First-principles data

When SrTiO3 (Pm-3m) is measured, the electron affinity is 3.9 eV.
Q: What does HSE give for a SrTiO3(100) slab in #11 (10.8 Å thin film)?
A: The electron affinity is 1.7 eV.

Q: What does OFR2 give for a neutral magnesium interstitial in Mg2OS in #59 (32-atom cell, μi = μi(pure element)) (remark: doubtful: it includes the strain energy of another functional's geometry)?
A: The formation energy is 5.5 eV.

Q: What does SG4 give for Ti3GeN2 in #194?
A: The density of states within about 0.4 eV of the Fermi level is 0.455 states/eV per atom.

Q: What does GGA-PBEsol give for Sb substituting for Si in SnSiGe2 in Amm2 (1 in 8) (remark: doubtful)?
A: The substitution energy is 0.4 eV.

Q: What does MACE-MPA-0 (machine-learned potential) give for Ir4Pt5 in I4/mmm?
A: The formation energy is 0.1 eV/atom.

Task: estimate the r2SCAN+SOC result for a BaZn2Bi2(10-11) slab in #164 (3.6 Å thin film) (remark: doubtful: it includes the strain energy of another functional's geometry).
Answer: surface energy 0.3 J/m2

Q: What does HSE give for a BaPt3(10-10) slab in #166 (5.2 Å thin film) (remark: doubtful: it includes the strain energy of another functional's geometry)?
A: The surface energy is 1.3 J/m2.

Q: What does HSE give for a 2D sheet of SnZnSSe in #156 (number of layers: 1) (remark: doubtful)?
A: The ionization potential is 6.0 eV.

Q: What does HSE12s give for an InSnBi(11-20) slab in #156 (8.5 Å thin film) (remark: doubtful: it includes the strain energy of another functional's geometry)?
A: The surface energy is 0.3 J/m2.

Task: estimate the r2SCAN+SOC result for a neutral vacancy on the germanium sublattice in SrCuGe in #194 (24 atoms per supercell).
Answer: density of states within about 0.4 eV of the Fermi level 0.514 states/eV per atom

Q: What does GGA-PBEsol give for Sr2Cu3S3O2 in #44?
A: The formation energy is -1.0 eV/atom.

Q: What does PET-OMat-S (machine-learned potential) give for lead replacing indium in InGaNAs in #156 (1 out of 9)?
A: The substitution energy is 1.0 eV.

Q: What does SevenNet-0 (machine-learned potential) give for platinum replacing iridium (9-fold site) in Ir5Sn7 in #107 (1 out of 15)?
A: The substitution energy is -0.5 eV.

Measurements on SrTeO4 (Pbcn) find a volume of 15.40 Å³/atom (295 K, diffraction).
Q: What does GGA-PBEsol give for SrTeO4 in #15?
A: The volume is 14 Å³/atom.

Task: estimate the r2SCAN+D3(BJ) result for WMoS3Te in Cm.
Answer: computed band gap 0.8 eV

Task: estimate the HSE03 result for a 2D sheet of ordered Hf0.25Zr0.75S2 in #10 (layer count 2).
Answer: computed band gap 1.8 eV